HSEsol run on Pb₂ScBiO₆ [Fm3̄m] finished: V/N = 13.7 A^3/atom
SevenNet-0 (machine-learned potential) run on Ti₈Ir₃Cu₅ [P4mm] finished: V/N = 14.8 A^3/atom
rVV10 run on TiVSn2S8 [P-3m1], -3.6% biaxial strain in the (0001) plane finished: V/N = 20.3 A^3/atom
PET-OMAD-S (machine-learned potential) run on TaCu6Al5 [Cmmm], +1.6% biaxial strain in the (001) plane finished: V/N = 13.5 A^3/atom
DFT-HSE06 run on Cr₂ZnN [P6₃/mmc] finished: V/N = 10.6 A^3/atom
DFT-r2SCAN run on TiNi2 [Immm] finished: V/N = 12.2 A^3/atom
rev-vdW-DF2 run on tin(II) oxide (SnO) [I4/m], -1.2% biaxial strain in the (100) plane finished: V/N = 21.4 A^3/atom; vs experimental value: unstrained SnO (P4/nmm): volume 17.46 Å³/atom (diffraction)
DFT-r2SCAN run on Sc₃In₃HfSe₈ [R3̄m] finished: V/N = 26.8 A^3/atom
MACE-MPA-0 (machine-learned potential) run on Sn₃Bi₂Se₃Te₃ [C2/m] finished: V/N = 31.7 A^3/atom
MACE-MPA-0 (machine-learned potential) run on CaRhSe₃ [Cmcm] finished: V/N = 21.6 A^3/atom
DFT (LDA) run on RbHg4Bi3 [P4/mmm] finished: V/N = 30.7 A^3/atom
HSE06+D3 run on In₃Ga₅Se₅S₃ [P3m1] finished: V/N = 25.6 A^3/atom
DFT-PBEsol run on bismuth monophosphide (BiP) [P2₁/m], at 0.5 GPa finished: V/N = 24.1 A^3/atom
DFT (LDA) run on MnCoNi2B4 [Pm] finished: V/N = 7.6 A^3/atom
DFT-r2SCAN run on BaSrInVO₆ [F4̄3m] finished: V/N = 13.1 A^3/atom
DFT-r2SCAN run on Mg₃RuPd₂Pb₃ [P6̄2m] finished: V/N = 19.8 A^3/atom